compound, space group, system, observed, theory, average volume per atom [Å³ per atom]
tetragonal Mn2HfP2, "I4/mmm, No. 139", -, -, BLYP, 13.7
trigonal SnC8Si3, "P3m1, No. 156", -, -, PBEsol, 9.6
orthorhombic InNi2Sm2, "Cmmm, No. 65", -, -, PBEsol, 20.8
tetragonal silica, "I41/amd, No. 141", +0.5% uniaxial strain along [100], unstrained SiO2 (P3221): volume = 12.54 Å³/atom (diffraction), MACE-MPA-0 (machine-learned potential), 20.5